Calculated properties

Q: What does r²SCAN give for cubic NbMnNiGa [F-43m, #216]?
A: The V/N is 13.1 Å³ per atom.

Q: What does PBEsol+SOC give for cubic ordered Mg0.25Cd0.75Te [Pm-3m, #221]?
A: The V/N is 26.8 Å³ per atom.

Q: What does PBEsol give for monoclinic TaMo2Si6 [C2/m, #12]?
A: The V/N is 13.7 Å³ per atom.

Experiment gives LiI (Fm-3m) a volume of 27.00 Å³/atom (diffraction).
Q: What does MACE-MPA-0+D3(BJ) (machine-learned potential) give for LiI [P63mc]?
A: The V/N is 30.9 Å³ per atom.